* trigonal LiLaAlSbO$_{6}$ (P312): r²SCAN volume 11.7 Å³ per atom
* monoclinic MgSi$_{4}$(CN$_{2}$)$_{3}$N$_{4}$ (P2): PBE0 volume 13.4 Å³ per atom
* hexagonal Ba$_{3}$Ta$_{6}$Si$_{4}$O$_{26}$ (P-62m): r²SCAN volume 14.0 Å³ per atom [experiment: volume = 13.98 Å³/atom (diffraction)]
* monoclinic Si$_{29}$C$_{31}$ (Cm): r²SCAN volume 10.2 Å³ per atom
* orthorhombic Mo$_{4}$Zn$_{5}$Ga$_{5}$ (Cmmm): r²SCAN volume 15.8 Å³ per atom
* trigonal CsSi$_{2}$ (P-3m1): optB86b-vdW volume 28.4 Å³ per atom
* hexagonal Ba$_{3}$MgTiWO$_{9}$ (P6$_{3}$mc): HSE06 volume 13.7 Å³ per atom
* Al2SnS4 (I4): r²SCAN volume 23.6 Å³ per atom